DFT results

Calculations on trigonal BaAl2C2 (P-3m1, #164) with PET-OMAD-S (machine-learned potential) yield a lowest optical phonon at the zone centre (negative if imaginary) of 94.39 cm⁻¹. In the lab, unstrained Sb (R-3m) shows a highest zone-centre phonon of 150.8 cm⁻¹ (single crystal, 290 K, femtosecond pump-probe reflectivity). Calculations on rhombohedral Sb (R-3m, #166) (+3% biaxial strain in the (10-10) plane) with r²SCAN (remark: without LO-TO splitting) yield a top optical phonon of 161 cm⁻¹. Calculations on ScBiAs2O8 (Pnc2) with r²SCAN yield a volume of 11.9 Å³ per atom. In experiments on YSeF (Pnma), the volume is 21.28 Å³/atom (diffraction). Calculations on tetragonal YSeF (P4/nmm, #129) with r²SCAN yield a volume of 21.2 Å³ per atom. Calculations on TaRh (Cmcm) with r2SCAN+rVV10 yield an energy of formation of -0.48 eV per atom. Calculations on monoclinic CsRbK2Br4 (P2/m, #10) with GGA-PBEsol yield a bulk modulus of 14 GPa. With DFT-LDA, we obtain for monoclinic In4SSeTe4 (Pm, #6) a volume of 27.0 Å³ per atom. Experiment gives Ag2NiO2 (R-3m) a volume of 11.82 Å³/atom (diffraction). Calculations on rhombohedral Ag2NiO2 (R-3m, #166) with HSE (remark: doubtful: it relaxed to a cell whose proportions differ from the given one's by over 8%) yield a volume of 12.0 Å³ per atom. With r2SCAN+D3(BJ), we obtain for MoSTe (Cm) (-3% uniaxial strain along [010]) a lowest optical phonon at the zone centre (negative if imaginary) of 81.40 cm⁻¹. Calculations on rhombohedral ScAu2Ga4 (R-3m, #166) with HSE yield a calculated band gap of 0.00 eV. Calculations on hexagonal MoS3 (P63, #173) with PBEsol+DMFT yield a largest lasting moment of a d shell in the paramagnet of 0.049 μB and a largest instantaneous moment of a d shell of 1.748 μB. With LAK, we obtain for B19 TiPt (+1.5% uniaxial strain along [001]) a density of states within about 0.2 eV of the Fermi level of 0.855 states/eV per atom, a mean Fermi velocity of 3.552 10⁵ m/s, an energy relative to the unstrained cell of 2.860 meV/atom and a uniaxial stress, positive in tension of 3.863 GPa. Calculations on Sr2AsCl (R-3m) with HSE12 yield a volume of 31.5 Å³ per atom. With PBEsol+D3(BJ), we obtain for tetragonal CuAg (I41/amd, #141) a volume of 13.5 Å³ per atom. Calculations on BaSc2Ag3 (P4/mmm) (on the lattice of BaY2Ag3) with GGA-PBEsol yield a resistivity times mean free path, ρλ (along c) of 27.01 10⁻¹⁶ Ω m². Calculations on orthorhombic SrZnGa2Sn (Imm2, #44) with GGA-PBEsol yield a density of 6.151 g/cm³, a mean distance to the nearest neighbour of 2.727 Å, a lattice constant a of 4.457 Å, a lattice constant b of 4.536 Å, a lattice constant c of 10.98 Å and a mean distance from the Zn site to its 5 nearest neighbours of 2.636 Å.